## Na2La2ZnO5 (#156)
HSE06 hybrid DFT results
volume: 15.4 Å³ per atom

## Sc3BiN (#221)
DFT (PBE) results
volume: 18.3 Å³ per atom

## BaAu2P4 (#70)
r2SCAN meta-GGA results
volume: 24.1 Å³ per atom
observed: volume 22.54 Å³/atom (293 K, diffraction)

## Sr9FeO10 (#166)
r²SCAN+U results
volume: 16.3 Å³ per atom

## Na2MnF5 (#123)
r²SCAN+U results
volume: 14.8 Å³ per atom

## alpha-Fe2SiO4
r2SCAN meta-GGA results
volume: 10.8 Å³ per atom
observed: volume 10.96 Å³/atom (296 K, diffraction)

## Cs2HgO2 (#139)
r2SCAN meta-GGA results
volume: 28.4 Å³ per atom
observed: volume 27.46 Å³/atom (diffraction)

## Sc6NiSi2 (#140)
DFT (PBE) results
volume: 20.0 Å³ per atom

## Cs2CoCrS4 (#5)
r2SCAN meta-GGA results
volume: 29.6 Å³ per atom

## Mn4C (#221)
r2SCAN meta-GGA results
volume: 12.8 Å³ per atom

## SrY2BeO5 (Ima2)
r2SCAN meta-GGA results
volume: 13.0 Å³ per atom

## BaCuTeF (#129)
r²SCANh results
volume: 23.0 Å³ per atom

## SrCdBiH (P3m1)
r2SCAN meta-GGA results
volume: 25.2 Å³ per atom

## K2AlNbO5 (#187)
DFT (PBEsol) results
volume: 15.3 Å³ per atom

## NaMn3V4O12 (#204)
r2SCAN meta-GGA results
volume: 9.8 Å³ per atom

## double perovskite Sr2ScOsO6
r2SCAN meta-GGA results
volume: 12.8 Å³ per atom

## Bi2VO5 (#107)
r²SCAN+U results
volume: 14.1 Å³ per atom

## NaAlTiO4 (P21/m), no spin
r2SCAN meta-GGA results
volume: 11.6 Å³ per atom

## Fe6NiInH2 (#225)
r2SCAN meta-GGA results
volume: 10.5 Å³ per atom

## MnCo2C (Cmcm)
r2SCAN meta-GGA results
volume: 10.6 Å³ per atom

## LaNiSn2 (Cmcm)
r2SCAN meta-GGA results
volume: 23.6 Å³ per atom

## MnSe (#215)
r2SCAN meta-GGA results
volume: 26.1 Å³ per atom
observed: MnSe (P63mc): volume 24.70 Å³/atom (diffraction)

## Ni2AlSi3 (#224)
r2SCAN meta-GGA results
volume: 13.2 Å³ per atom

## MnSiP2 (I-42d)
r²SCAN+rVV10 results
volume: 19.4 Å³ per atom

## KGaRuO4 (#5)
DFT (PBE) results
volume: 17.3 Å³ per atom

## K2MgS2 (#72)
r2SCAN meta-GGA results
volume: 27.6 Å³ per atom

## SrCo3B2 (#191)
r2SCAN meta-GGA results
volume: 11.1 Å³ per atom

## Ca4Co3O9 (#1)
r²SCAN+U results
volume: 11.3 Å³ per atom

## PtRhO3F (#6)
r2SCAN meta-GGA results
volume: 10.9 Å³ per atom

## Ruddlesden–Popper Sr2FeO3F
r2SCAN meta-GGA results
volume: 13.9 Å³ per atom
observed: volume 14.05 Å³/atom (293 K, diffraction)

## CsSnF3 (#59)
rev-vdW-DF2 results
volume: 24.5 Å³ per atom
observed: CsSnF3 (P21/c): volume 22.72 Å³/atom (296 K, diffraction)

## K2GeAs2 (#72)
DFT (PBE) results
volume: 31.9 Å³ per atom
observed: volume 30.58 Å³/atom (diffraction)